First-principles data

| crystal | symmetry | case | method | magnetization M [μB per atom] | experiment |
|---|---|---|---|---|---|
| tetragonal CeAlGe | I4₁md, #109 | +3% strain along the [100] axis, no transverse cell relaxation | PBEsol | 0.3 | unstrained CeAlGe (I41md): saturation moment per atom = 0.4 μB (in a saturating field, along c, 1.8 K, vibrating-sample magnetometry at 140 kOe) |